According to hybrid DFT (HSE06), orthorhombic dibarium silicate (Pnma, #62) (temperature: 300) has a lattice thermal conductivity along the most conductive direction at 300 K from the Boltzmann transport equation with HSE06 of 0.95 W/(m·K), an average isotopically pure lattice thermal conductivity at 300 K (BTE, HSE06) of 0.90 W/(m·K), a relative contribution of four-phonon processes to the scattering of heat-carrying modes at 300 K, from the Boltzmann transport equation with HSE06 of 24.1 %, a Λ_50 at 300 K (phonon BTE, HSE06) of 2.4 nm, a BTE-calculated a-axis lattice thermal conductivity κ_L at T = 300 K at the HSE06 level of 0.95 W/(m·K) and a lattice contribution to the thermal conductivity along b at 300 K (Boltzmann transport, HSE06 hybrid functional) of 0.94 W/(m·K).
According to DFT (r2SCAN), the (100) surface of Li2SiO3 (Cmc21) has an ionization potential of 6.18 eV.
According to DFT (r2SCAN), α-boric oxide has a ρ of 2.52 g/cm³, a decomposition energy ΔE_d (compound minus competing phases) of -1284 meV atom⁻¹ and a cohesive energy of 6.72 eV atom⁻¹. Experimentally, it has a density of 2.56 g/cm³ (B2O3-I (hexagonal)) and a cohesive energy of 6.4718 eV per atom (hexagonal, 0 K).
According to an optimally tuned hybrid (PBE-based, with a spin-orbit correction), CsRbO2 (P-62m) has a calculated optimally tuned hybrid-functional separation between the lowest direct gap and the fundamental gap of 0.00 eV.
At the Meep, on r2SCAN level, zinc-blende SnGe shows a dense-line contrast of the mask of 92.1 % and a best focus (BF) difference between two pitches on the photomask of 16.3 nm.
At the hybrid DFT (HSE06) level, Mg2GaAsN4 (Pmn21) shows a lattice thermal conductivity along the most conductive direction at 300 K from the Boltzmann transport equation with HSE06 of 68.62 W/(m·K).
At the hybrid DFT (HSE06) level, tetragonal KAg2AsO4 (I-42m, #121) shows a calculated energy gap of 1.75 eV.
At the r2SCAN0 level, monoclinic Sr2Ge3O8 (P2_1/c, #14) shows a volume of 15.1 Å³ per atom.
According to DFT (r2SCAN), Al5Sb3Te3 (Pmm2) has a lattice thermal conductivity κ_a at 300 K from r2SCAN BTE calculations of 13.46 W/(m·K), a BTE-calculated b-direction phonon thermal conductivity κ_ph at 300 K in r2SCAN of 5.46 W/(m·K), a c-axis phonon thermal conductivity κ_ph at T = 300 K (Boltzmann transport equation, r²SCAN meta-GGA) of 7.24 W/(m·K), a cutoff MFP giving half of the total lattice thermal conductivity at 300 K by the BTE with the r2SCAN meta-GGA of 57.6 nm, a lattice contribution to the thermal conductivity at 300 K (directional average, single isotope per element, r2SCAN + BTE) of 9.15 W/(m·K) and a four-phonon scattering fraction for heat-carrying modes at 300 K from the Boltzmann transport equation with r2SCAN of 18.0 %.
At the AMSET without the carriers' screening of phonons (r2SCAN's bands fitted to HSE06's, with spin-orbit coupling) level, orthorhombic BaSiN2 (Cmce, #64) shows a hole mobility at 600 K (AMSET) of 3 cm2/V·s, an AMSET-calculated p-type power factor maximized over carrier concentration at 600 K of 3.7 μW/(cm K²), an AMSET thermopower at 600 K for 10¹⁹ cm⁻³ hole doping of 444 μV/K, a p-type zT_max at 600 K for an assumed κ_lat of 0.19, an AMSET hole mobility along the second-best axis at 600 K of 3 cm2/V·s and a polar optical phonon scattering rate of holes in the pure crystal at 600 K of 493.9 per ps.
At the r2SCAN+rVV10 level, sillimanite (Al2SiO5) shows a volume of 10.3 Å³ per atom. As measured, it has a volume of 10.38 Å³/atom (298 K, diffraction).
At the linear response in r2SCAN level, tetragonal LaRhAuGe2 (P4/nmm, #129) shows an electron-phonon coupling constant λ of 0.63.